Q: What does PBEsol give for GeSi2O6 (C2) (+1.5% shear strain between [010] and [100]) (remark: without LO-TO splitting)?
A: The ω_max(Γ) is 1091 cm-1.

Task: estimate the LDA result for BeBrCl (Ima2) (+1% [001] uniaxial strain) (remark: doubtful).
Answer: reciprocal of the direction-averaged inverse hole effective mass 4.086 mₑ

Task: estimate the PBE result for Zn₂HfSnN₄ (Pc) (uniaxially strained by +1.5% along [010], zero transverse strain).
Answer: nearest-neighbor distance averaged over all atoms 2.079 angstrom, shortest N nearest-neighbour distance 2.066 angstrom and maximum first-shell N–neighbour separation r_max 2.116 angstrom

Task: estimate the PBE result for MgRhGe₃ (I4mm).
Answer: calculated energy gap 0.00 eV

Task: estimate the WC result for AuYTe2 (R3m).
Answer: calculated energy gap 0.00 eV

Q: What does PBE give for WVO₄ (Cmmm)?
A: The E_f is -2.15 eV/atom.

Q: What does PBE+SOC give for CaTiO₃ (P4mm)?
A: The effective mass of electrons is 0.61 mₑ.

Task: estimate the r2SCAN+rVV10 result for Mo3ReSe8 (Pmm2) (on the lattice of Mo3ReS8).
Answer: nearest-neighbor distance averaged over all atoms 2.490 angstrom and average distance from the Se site to its 3 nearest neighbors 2.498 angstrom

Task: estimate the GLLB-SC result for BaPbZr₂O₆ (P4/mmm) (remark: doubtful).
Answer: reciprocal of the direction-averaged inverse hole effective mass 1.605 mₑ

Q: What does r2SCAN give for Mg3Se2S (Imm2)?
A: The calculated energy gap is 3.30 eV.

Q: What does HSE06 give for a free-standing 2D crystal of WSSe (biaxially strained in plane by -0.75%)?
A: The calculated lowest direct band-gap energy E_dir is 2.480 eV.

Task: estimate the PBE+rVV10L result for rocksalt PbSe.
Answer: V/N 29.4 Å^3/atom
Experimentally, it has a volume of 28.45 Å³/atom (120 K, diffraction).

Task: estimate the PBE result for 2H-AlN (+2.4% [11-20] uniaxial strain).
Answer: calculated lowest direct band-gap energy E_dir 3.880 eV
Measurements on unstrained AlN (adamantine, P63mc) find a band gap of 6.2 eV (300 K).

Q: What does PBE give for NiSi (F-43m)?
A: The E_f is 0.23 eV/atom.
As measured, NiSi (Pnma) has a formation enthalpy of -20.5 kcal/mol (298 K).

Q: What does r2SCAN+rVV10 give for Hf₃ZrS₆Se₂ (Pm) ((001) biaxial strain, ε∥ = +4.5%, ε⊥ = 0)?
A: The effective mass of electrons is 0.68 mₑ.

Task: estimate the EAM (force field) result for Fe3CoNi8 (Pmmm).
Answer: Hill-averaged shear modulus GH 67.84 GPa and E_Hill 178.3 GPa